Calculated properties

r2SCAN meta-GGA run on Zn3P2S8 (space group P-4n2, tetragonal) finished: enthalpy of formation = -0.58 eV/atom
r2SCAN meta-GGA run on Magnéli phase tetratitanium heptoxide finished: enthalpy of formation = -3.28 eV/atom [lab value: formation enthalpy -3404.5 kJ/mol (single crystal, 298.15 K, 3rd law equilibria)]
DFT (PBEsol) run on Ba3GeS5 (space group Pnma, orthorhombic) finished: enthalpy of formation = -1.66 eV/atom
B3LYP run on B2 AgSc (space group Pm-3m, cubic) finished: enthalpy of formation = -0.30 eV/atom [lab value: formation enthalpy -52.5 kJ/mol, or -0.272 eV/atom]
DFT (PBE) run on K2NiF4-type distrontium ruthenate finished: enthalpy of formation = -2.09 eV/atom
optB86b-vdW run on chromium(III) oxychloride (CrOCl) (space group Pmmn, orthorhombic) finished: enthalpy of formation = -1.75 eV/atom [lab value: formation enthalpy -139 kcal/mol]
vdW-DF-cx run on VCuRb2S4 (space group Fddd, orthorhombic) finished: enthalpy of formation = -1.08 eV/atom
AM05 run on Pt3Ta (space group P2_1/m, monoclinic) finished: enthalpy of formation = -0.74 eV/atom
LAK run on lanthanum calcium oxyborate (Ca4LaO(BO3)3) (space group Cm, monoclinic) finished: enthalpy of formation = -3.22 eV/atom
revPBE run on BaHo2ZnO5 (space group Pnma) finished: enthalpy of formation = -2.72 eV/atom
r2SCAN-L run on CuAl2-type NiZr2 finished: enthalpy of formation = -0.31 eV/atom [lab value: formation enthalpy -93.5 kJ/mol (by direct synthesis calorimetry)]
r2SCAN0 run on Cs4GeP4Se12 (space group Pca2_1, orthorhombic) finished: enthalpy of formation = -0.73 eV/atom
BEEF-vdW run on potassium metaborate (KBO2) (space group R-3c, rhombohedral) finished: enthalpy of formation = -2.33 eV/atom [lab value: formation enthalpy -994.96 kJ/mol (298 K)]
BLYP run on NaInTe2 (space group I4/mcm) finished: enthalpy of formation = -0.62 eV/atom
vdW-DF-cx run on Mn3B4 (space group Immm, orthorhombic) finished: enthalpy of formation = -0.44 eV/atom [lab value: formation enthalpy -236.4 kJ/mol (orthorhombic, 298 K)]
B3LYP run on L12 Pt3Y finished: enthalpy of formation = -1.20 eV/atom [lab value: formation enthalpy -347.6 kJ/mol (direct synthesis calorimetry)]